As measured, unstrained CuInO2 (3-layer polytype, R-3m) has a highest zone-centre phonon of 678 cm⁻¹ (powder, Raman). delafossite CuInO2 [R-3m] (+0.8% biaxial strain in the (11-20) plane) was studied in SevenNet-l3i5 (machine-learned potential) (remark: without LO-TO splitting), where its ω_max(Γ) equals 604 1/cm.

Within PBEsol, ZrCo₂CaO₆ [R32] is found to have a formation energy of -2.14 eV atom⁻¹.

Within GFN1-xTB (tight binding), a freestanding sheet of MoNbS₄ is found to have a density of states within about 0.2 eV of the Fermi energy of 0.850 states/eV per atom.

Within EAM (force field), Pd₂Pt₃Fe [Pmmm] (remark: without LO-TO splitting) is found to have an ω_max(Γ) of 225 1/cm.

Hf₃Sb₂S₃ [P-62m] was studied in PET-OMAD-S (machine-learned potential), where its B0 equals 94 GPa.

Within r2SCAN, WZr₄Si₅ [R-3m] (at 2 GPa) (remark: doubtful) is found to have a density of states within about 0.2 eV of the Fermi energy of 0.275 states/eV per atom.

Within rigid-ion Morse (force field), ZrMg₂O₄ [Imma] (+2% uniaxial strain along [010]) is found to have an energy difference ΔE with respect to the unstrained lattice of 3.300 meV atom⁻¹ and a stress along the uniaxial loading direction (positive for tension) of 4.397 GPa.

Within PBE, Zr₃CrN₄ [R-3m] (on the lattice of CrNb3N4) is found to have a mean NN distance of 2.157 Å and a mean distance d_avg of the 6 nearest atoms from the Zr site of 2.218 Å.

Within PBEsol, HfBa₂O₄ [I4/mmm] (-1% uniaxial strain along [001]) is found to have a frequency of the lowest Γ-point optical mode (negative values denote imaginary frequencies) of 89.50 1/cm.

Within PBEsol, Ni2CuSn [Fm-3m] is found to have a density of states within about 0.2 eV of the Fermi energy of 0.531 states/eV per atom and an average electron speed at the Fermi level of 6.324 10⁵ m/s.

Within PBE, MnCuSb [I-4m2] (+2% uniaxial strain along [110]) is found to have a unit-cell parameter a of 4.341 Å, a c-axis lattice parameter of 6.026 Å, a density ρ of 7.028 g cm⁻³, a mean NN distance of 2.642 Å, a minimum first-shell coordination distance d_min of Sb of 2.642 Å and a longest Sb–neighbour distance in the first coordination sphere of 2.642 Å.

AlGaIn₂Sb₄ [Pmm2] was studied in PBE+D3 (remark: doubtful: it includes the strain energy of another functional's geometry), where its formation energy equals -0.12 eV atom⁻¹.

Within PBE, HfSiC₂ [P3m1] is found to have a cell volume per atom of 13.3 A^3/atom.

V₃LiSe₆ [P-3m1] was studied in PBE+D3(BJ), where its net magnetization equals 0.07 μB/atom.

SnGe₃O₈ [C2/m] was studied in PBE, where its minimum first-shell coordination distance d_min of O equals 1.896 Å and its longest O–neighbour distance in the first coordination sphere equals 2.080 Å.

ZnHgPb₆Te₈ [P2/m] was studied in HSE06@PBE, where its calculated band-gap energy equals 0.81 eV.

Hg₂Cd₄SeTe₅ [P3m1] (+1.2% biaxial strain in the (0001) plane) was studied in PBEsol, where its (0001) out-of-plane strain equals -1.020 %.

HfPtS4 [P2/m] (+1% biaxial strain in the (100) plane) was studied in PBE+D3(BJ), where its energy difference ΔE with respect to the unstrained lattice equals 1.634 meV atom⁻¹ and its average in-plane stress (tensile positive) equals 1.430 GPa.

MoZrN₂ [P-6m2] was studied in PBEsol, where its density ρ equals 8.362 g cm⁻³, its mean NN distance equals 2.176 Å, its unit-cell parameter a equals 2.976 Å, its c-axis lattice parameter equals 5.572 Å and its mean distance d_avg of the 6 nearest atoms from the Zr site equals 2.289 Å.

Within PBE, ScGdTe₂ [R-3m] (remark: doubtful) is found to have a density of states within about 0.2 eV of the Fermi energy of 1.012 states/eV per atom and a degree of spin polarisation around EF of -44.39 %.

Within rev-vdW-DF2, AgPO₃ [R3m] is found to have an elastic tensor component C11 of 61.49 GPa, an elastic tensor component C12 of 36.02 GPa, an elastic tensor component C13 of 7.72 GPa, an elastic tensor component C33 of 32.23 GPa and an elastic tensor component C44 of 1.06 GPa.

GeC [P3m1] (-1.5% biaxial strain in the (0001) plane) was studied in r2SCAN (remark: without LO-TO splitting), where its ω_max(Γ) equals 804 1/cm.

Ag2As2S3Te3 [Cm] was studied in PBE, where its cell volume per atom equals 30.7 A^3/atom.

Within PBEsol, TiTaCo6 [P4/mmm] is found to have a density of states within about 0.2 eV of the Fermi energy of 1.132 states/eV per atom.

Within PBEsol, Ga3PAs2 [I-4m2] is found to have a directional harmonic mean hole mass ⟨1/mh*⟩⁻¹ of 0.119 m_0.

Experiment gives unstrained CuAl (C2/m) a volume of 14.03 Å³/atom (diffraction). Within PBEsol, η2-CuAl (+3% biaxial strain in the (001) plane) is found to have a cell volume per atom of 14.2 A^3/atom.

Within PET-OMAD-S (machine-learned potential), Mo [Im-3m] (+1.6% biaxial strain in the (001) plane) is found to have an energy difference ΔE with respect to the unstrained lattice of 10.91 meV atom⁻¹ and an average in-plane stress (tensile positive) of 7.005 GPa.

In3As2Sb [I-4m2] was studied in PBEsol, where its formation energy equals -0.14 eV atom⁻¹.

In the lab, Mg2GeO4 (spinel, Fd-3m) shows an optical gap of 5.1 eV (film, spectroscopic ellipsometry). Mg₂GeO₄ [P-3m1] was studied in HSE06@PBE, where its calculated direct gap Eg,dir equals 5.120 eV.

In experiments on AlGa3N4 (alloy, P63mc), the band gap is 3.95 eV (film, 106 nm, 300 K, spectroscopic ellipsometry). AlGa₃N₄ [P-43m] (+2% biaxial strain in the (001) plane, other dimensions held) was studied in PBE0@PBE, where its calculated direct gap Eg,dir equals 3.921 eV.

Zn₄S₃Te [P3m1] was studied in r2SCAN+D3(BJ), where its calculated band-gap energy equals 0.84 eV.

Within HSE06@PBE, Mg3ZnS4 [C2/m] (-2.4% biaxial strain in the (010) plane) is found to have a calculated direct gap Eg,dir of 2.943 eV.